First-principles data

| compound | symmetry | case | theory | result | measured |
|---|---|---|---|---|---|
| ordered Ba0.25Sr0.75O | Cmmm, no. 65 | - | HSE06 | lattice constant a 7.438 Å; lattice constant b 10.51 Å; lattice constant c 3.711 Å; density 5.316 g/cm³; mean distance to the nearest neighbour 2.600 Å; mean distance from Sr to its 6 nearest neighbours 2.610 Å | - |
| chalcopyrite CuAlSe2 | I-42d | - | r²SCAN | lattice constant a 5.595 Å; lattice constant c 11.05 Å; density 4.773 g/cm³; mean distance to the nearest neighbour 2.408 Å | a = 5.6, c = 10.9 Å (experimental value quoted from Hahn et al.), density 4.7 g/cm³ (chalcopyrite) |
| Al4PAs3 | Pmm2 | -1.5% uniaxial strain along [001] | r²SCAN | lattice constant a 3.999 Å; lattice constant b 7.999 Å; lattice constant c 5.534 Å; density 3.412 g/cm³; mean distance to the nearest neighbour 2.413 Å; shortest distance from As to its first shell of neighbours 2.444 Å | - |
| HfSiC2 | P63mc | - | r²SCAN | lattice constant a 3.360 Å; lattice constant c 10.73 Å; density 7.303 g/cm³; mean distance to the nearest neighbour 1.947 Å; shortest distance from Hf to its first shell of neighbours 2.079 Å; longest distance from Hf to its first shell of neighbours 2.232 Å | - |
| intermetallic Cu3Ni3Sn2 | Fmmm, no. 69 | (100) plane strained biaxially by +3% | r²SCAN | lattice constant a 6.987 Å; lattice constant b 7.718 Å; lattice constant c 7.940 Å; density 9.373 g/cm³; mean distance to the nearest neighbour 2.603 Å; shortest distance from Cu to its first shell of neighbours 2.603 Å | - |
| Al2NP | Pmc21, no. 26 | -1.5% uniaxial deformation along [010] | r²SCAN | lattice constant a 3.483 Å; lattice constant b 5.950 Å; lattice constant c 5.636 Å; density 2.813 g/cm³; mean distance to the nearest neighbour 2.021 Å; shortest distance from N to its first shell of neighbours 1.906 Å | - |
| zirconium sulfide ZrS3 | P21/m, no. 11 | - | HSE06+D3 | lattice constant a 5.124 Å; lattice constant b 3.620 Å; lattice constant c 9.152 Å; density 3.692 g/cm³; mean distance to the nearest neighbour 2.321 Å; β of the conventional cell 96.74 ° | a = 5.111, b = 3.618, c = 8.973 Å (powder XRD at room temperature, on the paper's own axes), density 3.66 g/cm³ (monoclinic, 298 K) |
| intermetallic AgCu5 | Pmmm, no. 47 | - | r²SCAN | lattice constant a 2.662 Å; lattice constant b 3.436 Å; lattice constant c 8.180 Å; density 9.445 g/cm³; mean distance to the nearest neighbour 2.534 Å | - |
| Cs2CdCl2Br2 | I4/mmm, no. 139 | - | r²SCAN | lattice constant a 5.347 Å; lattice constant c 17.63 Å; density 4.012 g/cm³; mean distance to the nearest neighbour 2.954 Å | - |
| Ta2MoSe4Te2 | P3m1 | -2.4% uniaxial strain along [11-20] | rVV10 | lattice constant a 3.521 Å; lattice constant c 20.76 Å; density 7.790 g/cm³; mean distance to the nearest neighbour 2.666 Å; shortest distance from Ta to its first shell of neighbours 2.626 Å; longest distance from Ta to its first shell of neighbours 2.650 Å | - |
| MgRh2NiC | P4/mmm | -2.4% biaxial strain in the (110) plane | r²SCAN | lattice constant a 4.040 Å; lattice constant c 3.673 Å; density 8.341 g/cm³; mean distance to the nearest neighbour 2.089 Å; shortest distance from Mg to its first shell of neighbours 2.730 Å; longest distance from Mg to its first shell of neighbours 2.921 Å | - |
| lanthanum bromide LaBr2 | R3m, no. 160 | (0001) plane strained biaxially by +2.4% | r2SCAN+D3(BJ) | lattice constant a 4.208 Å; lattice constant c 20.41 Å; density 4.754 g/cm³; mean distance to the nearest neighbour 3.061 Å; shortest distance from Br to its first shell of neighbours 3.061 Å; longest distance from Br to its first shell of neighbours 3.062 Å | - |
| Cs2ThBr5I | I4mm | - | r²SCAN | lattice constant a 8.098 Å; lattice constant c 11.60 Å; density 4.471 g/cm³; mean distance to the nearest neighbour 3.132 Å; mean distance from Br to its nearest neighbour 2.836 Å | - |
| Pt2Cu2AsPS4 | Cm, no. 8 | - | r²SCAN | lattice constant a 15.76 Å; lattice constant b 3.726 Å; lattice constant c 5.805 Å; density 7.321 g/cm³; mean distance to the nearest neighbour 2.251 Å; β of the conventional cell 90.38 ° | - |
| lanthanum copper oxide LaCuO2 | P63/mmc, no. 194 | - | r²SCAN | lattice constant a 3.851 Å; lattice constant c 11.27 Å; density 5.381 g/cm³; mean distance to the nearest neighbour 1.958 Å | - |
| magnesium gallium oxide Mg3Ga2O6 | R3m, no. 160 | - | r²SCAN | lattice constant a 3.216 Å; lattice constant c 40.67 Å; density 4.218 g/cm³; mean distance to the nearest neighbour 1.950 Å | - |
| Y6Ge3Se2S | C2/m, no. 12 | (001) plane strained biaxially by +0.75% | r²SCAN | lattice constant a 7.169 Å; lattice constant b 12.42 Å; lattice constant c 7.118 Å; density 5.238 g/cm³; mean distance to the nearest neighbour 2.888 Å; shortest distance from S to its first shell of neighbours 2.935 Å | - |
| intermetallic Zr3Zn | Pm-3n, no. 223 | - | r²SCAN | lattice constant a 5.486 Å; density 6.820 g/cm³; mean distance to the nearest neighbour 2.824 Å | - |
| SrNbNO2 | I4cm, no. 108 | -1% uniaxial deformation along [110] | HSE06 | lattice constant a 5.535 Å; lattice constant c 8.698 Å; density 5.648 g/cm³; mean distance to the nearest neighbour 2.033 Å; shortest distance from Nb to its first shell of neighbours 1.805 Å; longest distance from Nb to its first shell of neighbours 2.023 Å | - |
| Li2TlAsS4 | I-42m | - | r²SCAN | lattice constant a 6.620 Å; lattice constant c 8.238 Å; density 3.877 g/cm³; mean distance to the nearest neighbour 2.388 Å | - |
| Mg3BN3 | P4/mmm, no. 123 | - | r²SCAN | lattice constant a 3.077 Å; lattice constant c 7.846 Å; density 2.810 g/cm³; mean distance to the nearest neighbour 1.749 Å; shortest distance from B to its first shell of neighbours 1.340 Å; longest distance from B to its first shell of neighbours 1.340 Å | Mg3BN3 (tetragonal, high-pressure phase): density 2.8 g/cm³ (calculated from lattice parameters) |
| In2Al2N3As | Pm, no. 6 | (001) plane strained biaxially by -2% | r²SCAN | lattice constant a 5.786 Å; lattice constant b 3.301 Å; lattice constant c 6.272 Å; density 5.560 g/cm³; mean distance to the nearest neighbour 2.033 Å; shortest distance from Al to its first shell of neighbours 1.881 Å | - |
| β-cristobalite SiO2 | I-42d, no. 122 | -2% uniaxial deformation along [110] | r²SCAN | lattice constant a 4.904 Å; lattice constant c 7.358 Å; density 2.256 g/cm³; mean distance to the nearest neighbour 1.613 Å; shortest distance from Si to its first shell of neighbours 1.613 Å; longest distance from Si to its first shell of neighbours 1.613 Å | unstrained SiO2 (amorphous, fused quartz): density 2200 kg/m³ (298 K); unstrained SiO2 (β-cristobalite, I-42d): a = 5.07, c = 7.17 Å |
| ordered In0.5Ga0.5S0.5Se0.5 | P3m1, no. 156 | - | r2SCAN+D3(BJ) | lattice constant a 3.799 Å; lattice constant c 8.118 Å; density 4.836 g/cm³; mean distance to the nearest neighbour 2.497 Å; mean distance from Se to its 3 nearest neighbours 2.594 Å | - |